| Formula | Symmetry | Theory | V/N [Å³ per atom] | experiment |
|---|---|---|---|---|
| monoclinic In4 S1 Te2 | P2/m, no. 10 | r2SCAN+rVV10 | 30 | - |
| triclinic Al19 Cr1 O30 | P1, no. 1 | r2SCAN+U | 9 | - |
| monoclinic discandium trisulfide | C2/m, no. 12 | r2SCAN meta-GGA | 22 | - |
| tetragonal Lu6 N4 Rh1 | I4/mmm, no. 139 | r2SCAN meta-GGA | 16 | - |
| monoclinic La3 Sb4 Te4 Y1 | Cm, no. 8 | r2SCAN+rVV10 | 30 | - |
| orthorhombic Ac1 Fe1 O3 | Imma, no. 74 | r2SCAN meta-GGA | 13 | - |
| trigonal F6 Ni2 Pb1 | P-31m, no. 162 | r2SCAN+U | 14 | - |
| monoclinic ordered BaSb₁.₅As₀.₅ | Pm, no. 6 | r2SCAN+rVV10 | 34 | - |
| K5Ba2Te3 | R3m | r2SCAN+rVV10 | 57 | - |
| trigonal Os2 Ru1 Zr3 | P-3m1, no. 164 | r2SCAN meta-GGA | 17 | - |
| ScZr2 | P63/mmc | r2SCAN meta-GGA | 24 | - |
| tetragonal O4 Sn2 Ti1 | P4₂/mbc, no. 135 | r2SCAN meta-GGA | 15 | - |
| rhombohedral ScNb₂MoC₃H | R3m, no. 160 | DFT (PBEsol) | 11 | - |
| CdGeAsP | I212121 | HSE06 hybrid DFT | 24 | - |
| orthorhombic Cd1 Te2 Tl2 | Ibam, no. 72 | r2SCANh | 36 | - |
| tetragonal K1 Sb2 Zn2 | I4/mmm, no. 139 | r2SCAN meta-GGA | 28 | - |
| AgRhS2 | R3m | r2SCAN+rVV10 | 18 | - |
| SiO2 | R32 | r2SCAN meta-GGA | 16 | SiO2 (P3221): volume 12.56 Å³/atom (diffraction) |
| hexagonal cesium trifluorozincate | P6₃/mmc, no. 194 | r2SCAN meta-GGA | 16 | - |
| monoclinic Bi3 Sb1 Se3 | P2₁/m, no. 11 | r2SCAN+rVV10 | 32 | - |
| hexagonal Bi1 Ni1 Y1 | P6₃mc, no. 186 | r2SCAN meta-GGA | 22 | - |
| orthorhombic H3 Rh1 | Cmcm, no. 63 | r2SCAN+rVV10 | 7 | - |
| rhombohedral Lu1 O6 Ta1 V2 | R3, no. 146 | r2SCAN+U | 12 | - |
| CuBeO2 | P42/mmc | r2SCAN+U | 9 | - |